Calculated properties

| compound | space group | measured | functional | remark | result |
|---|---|---|---|---|---|
| Cu12ZnAl3 | P4/mmm, tetragonal | - | DFT (r2SCAN) | - | real part of the dielectric constant at a wavelength of 633 nm -12; imaginary part of the relative permittivity at 633 nm 2.4 |
| CaLa2CoO6 | P-1, triclinic | - | r²SCAN+U | - | closest Co–O contact distance 1.88 Å; closest Ca–O contact distance 2.23 Å; closest La–O contact distance 2.41 Å |
| CrFe14Si | Cmmm, orthorhombic | - | DFT (r2SCAN) | - | bulk resistivity times mean free path along the axis where the product is largest 16.0 ×10⁻¹⁶ Ω m²; spin polarization P of the electric current 59 % |
| HfTa2Ru3 | Cmmm | - | DFT (r2SCAN) | - | zz component of the Hf electric-field-gradient tensor in its principal axis system -3.01 ×10²¹ V/m²; (Vxx − Vyy)/Vzz at the Hf site 0.32; size of the Hf NMR quadrupolar coupling CQ 246 MHz; highest pure quadrupole resonance frequency of hafnium 52.1 MHz |
| SrAu7In2Si2 | C2/m, monoclinic | - | DFT (r2SCAN) | - | mean Sr Bader volume 19.1 Å3; mean Au Bader volume 25.1 Å3; mean In Bader volume 20.8 Å3; mean Si Bader volume 11.4 Å3 |
| CaBi2Cu2O4Te2 | I4/mmm, tetragonal | - | r²SCAN+rVV10 | - | n(O 2p) per atom summed over filled states 5.0; occupied O 2p band center relative to the Fermi level -2.12 eV; n(Te 5s) per atom summed over filled states 1.9; occupied Te 5s band center relative to the Fermi level -11.33 eV; n(Te 5p) per atom summed over filled states 4.5; occupied Te 5p band center relative to the Fermi level -2.89 eV |
| CsNa2CuCl4 | Cmcm, orthorhombic | - | r²SCAN+rVV10 | - | DOS effective mass md* of the conduction band 0.41 m₀; Nc at room temperature 6.7e+18 cm^-3; energy of the next conduction band above the lowest one 0.63 eV; effective hole mass 6.7 m₀; valence-band density-of-states effective mass 14 m₀; effective valence band density of states (300 K) 1.3e+21 cm^-3 |
| Li2Ba2BiP | P-6m2, hexagonal | - | r²SCAN+rVV10 | - | calculated Eg^dir (with SOC) 0.53 eV |
| YbFe2Si2 | I4/mmm, tetragonal | - | DFT (r2SCAN) | - | stiffness coefficient c11 133 GPa; stiffness coefficient c12 105 GPa; stiffness coefficient c13 62.2 GPa; stiffness coefficient c33 216 GPa; stiffness coefficient c44 76.9 GPa; stiffness coefficient c66 84.1 GPa |
| CsNa4Ag3F12 | Im-3, cubic | - | DFT (r2SCAN) | - | m(Ag) 0.37 μ_B; m(F) 0.07 μ_B |
| Ba3NiAu | C2/m, monoclinic | - | r²SCAN+rVV10 | - | g(EF) 0.79 per eV per atom |
| Ba4Pa3VO12 | Im-3m, cubic | - | DFT (r2SCAN) | - | barium 5d density of states at the Fermi energy per eV per barium atom 0.11; protactinium 6d density of states at the Fermi energy per eV per protactinium atom 0.002; protactinium 5f density of states at the Fermi energy per eV per protactinium atom 4.10; vanadium 3d density of states at the Fermi energy per eV per vanadium atom 0.038; oxygen 2p density of states at the Fermi energy per eV per oxygen atom 0.004 |
| RhPt3Zn | Cmcm, orthorhombic | - | DFT (r2SCAN) | - | mean net atomic charge of Rh from Bader analysis 0.07 e; mean net atomic charge of Pt from Bader analysis -0.27 e; mean net atomic charge of Zn from Bader analysis 0.73 e |
| LiPaGeS4 | Imma, orthorhombic | - | DFT (r2SCAN) | - | convex hull distance ΔE_hull 52 meV/atom; atomisation energy per atom 4.65 eV atom⁻¹; mass density 4.30 g/cm^3; formation energy with SOC -1.281 eV atom⁻¹ |
| YMgCu2Ga2 | P-3m1 | - | DFT (r2SCAN) | - | mean net atomic charge of Y from Bader analysis 1.69 e; mean net atomic charge of Mg from Bader analysis 1.59 e; mean net atomic charge of Cu from Bader analysis -0.88 e; mean net atomic charge of Ga from Bader analysis -0.76 e |
| BaTmF5 | C2/c | - | DFT (r2SCAN) | - | closest Tm–F contact distance 2.19 Å; closest Ba–F contact distance 2.66 Å |
| K3NaAg2As2 | Pm, monoclinic | - | r²SCAN+rVV10 shifted to the HSE06 gap | - | calculated absorption threshold measured from the band-gap energy 0.45 eV; photon energy at which the direct absorption coefficient reaches 10 μm⁻¹ 2.19 eV; ideal solar conversion efficiency of a 0.5 micron thick PV cell without phonon-assisted absorption 17.5 % |
| Y2In3Ge3 | Pmmm, orthorhombic | - | DFT (r2SCAN) | - | yttrium 4d density of states at the Fermi energy per eV per yttrium atom 0.46; indium 5s density of states at the Fermi energy per eV per indium atom 0.083; indium 5p density of states at the Fermi energy per eV per indium atom 0.29; germanium 4s density of states at the Fermi energy per eV per germanium atom 0.077; germanium 4p density of states at the Fermi energy per eV per germanium atom 0.37 |
| Nb4ZnB | P4/mcc, tetragonal | - | DFT (r2SCAN) | - | CIE 1976 lightness 81; a* 0.00; b* 3; C*ab 3 |
| LaNb6Sn6 | Immm, orthorhombic | - | DFT (r2SCAN) | - | free-carrier plasma frequency 2.31 eV; Fermi velocity vF (rms) 3.77 ×10⁵ m/s; bulk resistivity × electron mean free path 37.1 ×10⁻¹⁶ Ω m²; lowest Drude plasma frequency 2.07 eV; maximum plasma energy ħω_p 2.43 eV; resistivity–mean free path product along the best axis 35.1 ×10⁻¹⁶ Ω m² |
| PbPmInBr6 | P-31c, trigonal | - | r²SCAN+rVV10 | - | mean Pb Bader volume 25.3 Å3; mean Pm Bader volume 19.0 Å3; mean In Bader volume 31.8 Å3; mean Br Bader volume 42.0 Å3 |
| La6Sb3As2P | C2/m | - | r²SCAN+rVV10 | - | absorption cross section per unit volume of a small sphere in water from 400 to 700 nm 11 μm²/μm³; absorption cross section per unit volume of a small sphere in water from 700 to 1350 nm 5.1 μm²/μm³ |
| CoCrSe4 | C2/m | - | r²SCAN+rVV10 | - | m(Co) 0.19 μ_B; m(Cr) 2.59 μ_B |
| TiPd2Pt9 | P4/mmm, tetragonal | - | DFT (r2SCAN) | - | K0 251 GPa |
| Li2SrTa2O7 | I4/mmm, tetragonal | band gap = 3.9 eV (powder, diffuse reflectance) | hybrid DFT (HSE06) | - | calculated Eg 3.69 eV |
| telluronevskite (Bi3TeSe2) | P-3m1, trigonal | - | r²SCAN+rVV10 | metallic, and in good metals electrons carry most of the heat | bulk modulus divided by modulus of rigidity 1.82; longitudinal sound velocity 2.78 km s⁻¹; shear-wave speed cs 1.56 km s⁻¹; mean acoustic wave velocity 1.74 km s⁻¹; TD 164 K; amorphous limit of the lattice thermal conductivity 0.33 W/m·K |
| HfTaMo4 | Cmmm, orthorhombic | - | DFT (r2SCAN) | - | volume per atom 16.7 A^3/atom |
| GeVSe3 | P21/m | - | r²SCAN+rVV10 | - | stiffness coefficient c44 5.2 GPa; stiffness coefficient c55 13.1 GPa; stiffness coefficient c66 44.8 GPa; stiffness coefficient c15 0.9 GPa; stiffness coefficient c25 0.5 GPa; stiffness coefficient c35 -0.5 GPa |
| Rb3LiU2Se6 | C2/m, monoclinic | - | r²SCAN+rVV10 | - | volume per atom 30.3 A^3/atom |
| Ca6Zn2Sn | Immm, orthorhombic | - | DFT (r2SCAN) | - | mean Ca Bader volume 18.7 Å3; mean Zn Bader volume 41.9 Å3; mean Sn Bader volume 64.0 Å3 |
| K2CeCoO4 | I-4, tetragonal | - | r²SCAN+U shifted to the HSE06 gap | - | n∞ 1.89; ε_inf 3.57; refractive index at 589 nm 1.98; long-wavelength Δn 0.040; 589 nm birefringence 0.040; V-number 9.5 |
| Mn2RhSe4 | Cm, monoclinic | - | DFT (r2SCAN) | - | stiffness coefficient c11 80.4 GPa; stiffness coefficient c12 38.0 GPa; stiffness coefficient c13 38.8 GPa; stiffness coefficient c22 117 GPa; stiffness coefficient c23 48.6 GPa; stiffness coefficient c33 96.9 GPa |